1. Fe₁₀Si, (100) film, thickness of about 10 Å, with substitution of the outermost Fe by Co: optB88-vdW total magnetic moment per atom 2.06 μ_B/atom
2. Sr₂CoReO₆ (#14), (010) surface, 8.3 Å thick layer: DFT-r2SCAN (remark: not the ground state; doubtful) total magnetic moment per atom 0.27 μ_B/atom
3. Ti₃CrMn₄ (#123): DFT-r2SCAN (remark: doubtful) total magnetic moment per atom 0.41 μ_B/atom
4. Pd₃Ni₄ (#160), (112̄0) surface, 3.9 Å thick layer: DFT-PBEsol total magnetic moment per atom 0.61 μ_B/atom
5. AgMnZrS4 (Imma): DFT-HSE06 (remark: not the ground state) total magnetic moment per atom 0.57 μ_B/atom
6. MnPt₃O₈ (#166), sheet, layer count 1: r²SCAN+rVV10 (remark: not the ground state) total magnetic moment per atom 0.25 μ_B/atom
7. CoNi, (001) film, film thickness ca. 8 Å, Miller–Bravais indices {10-11} in the hexagonal parent, Mn substitution at the outermost Co positions: DFT-r2SCAN total magnetic moment per atom 1.76 μ_B/atom
8. VO, (11-20) film, thickness: approx. 9 Å: DFT-r2SCAN (remark: doubtful: the cells may be in different spin or electronic states, so their differences needn't come from the stated change) total magnetic moment per atom 0.64 μ_B/atom
9. VIrAl₂ (#225), (110) surface, 6.4 Å thick layer: DFT-PBEsol total magnetic moment per atom 0.59 μ_B/atom
10. Mo4AlS8 (I-4m2), (001) surface, 14.5 Å film: r²SCAN+D3(BJ) total magnetic moment per atom 0.07 μ_B/atom
11. NaMnCl3 (R-3), (0001) surface, 12.3 Å film: DFT-PBEsol total magnetic moment per atom 1.00 μ_B/atom
12. TiCo₃, (0001) film, thickness of about 8 Å, with substitution of the outermost Ti by Mn: WC total magnetic moment per atom 0.99 μ_B/atom
13. Sc3RuCo2Sn3 (P-62m), (10-10) surface, 12.8 Å film: DFT-PBEsol total magnetic moment per atom 0.01 μ_B/atom
14. Fe₃PtPd₂ (#47): BEEF-vdW total magnetic moment per atom 1.63 μ_B/atom
15. Rh₂Ni₃, (0001) film, ≈10-Å-thick layer, film plane {111} in the underlying cubic frame: DFT (LDA) total magnetic moment per atom 0.25 μ_B/atom
16. TaCoNi (#107), (100) surface, 4.7 Å thick layer: PBEsol+SOC total magnetic moment per atom 0.22 μ_B/atom
17. SrAgCrTe₃ (#11): PBEsol+SOC total magnetic moment per atom 0.50 μ_B/atom
18. ScHfCo₂ (#123), (110) surface, 8.8 Å thick layer: MS1 total magnetic moment per atom 0.34 μ_B/atom
19. hexagonal perovskite RbCoCl3 (P63/mmc): DFT-HSE06 total magnetic moment per atom 0.60 μ_B/atom
20. Pr2O2S (P-3m1): HISS total magnetic moment per atom 0.80 μ_B/atom
21. MgLa₂IrO₆ (#14): DFT-PBEsol total magnetic moment per atom 0.09 μ_B/atom
22. LaNiO₆I (#149), (112̄0) surface, 5.2 Å thick layer: DFT-r2SCAN total magnetic moment per atom 0.22 μ_B/atom
23. VMn₂Ga (#225): LDA+SOC (remark: doubtful) total magnetic moment per atom 0.49 μ_B/atom [experimental value: net moment = 0.47 μB/atom (at 5 K, on a polycrystal)]
24. Ta₅Fe (#123), (110) surface, 9.0 Å thick layer: DFT-HSE06 total magnetic moment per atom 0.11 μ_B/atom
25. Co4PdNi (P3m1): SOGGA total magnetic moment per atom 1.26 μ_B/atom
26. Sr₂NiF₆ (#164): LDA+U total magnetic moment per atom 0.22 μ_B/atom
27. Fe₂PdB₂ (#127): r²SCAN+SOC total magnetic moment per atom 1.00 μ_B/atom
28. PdCrO₄ (#109), (110) surface, 6.7 Å thick layer: MGGAC total magnetic moment per atom 0.11 μ_B/atom
29. Fe₄Pd₃Pt₂ (#44): HISS (remark: doubtful: the cells may differ in a second way, such as a distortion that only some of them made, so their differences needn't come from the stated change) total magnetic moment per atom 1.65 μ_B/atom
30. tolbachite (CuCl₂): rev-vdW-DF2 total magnetic moment per atom 0.31 μ_B/atom
31. NaFe₂Sb₂ (#139), (100) surface, 5.2 Å thick layer: DFT-PBEsol total magnetic moment per atom 0.92 μ_B/atom
32. RbMnSe2 (I-4m2), (100) surface, 5.9 Å film: DFT-HSE06 total magnetic moment per atom 1.00 μ_B/atom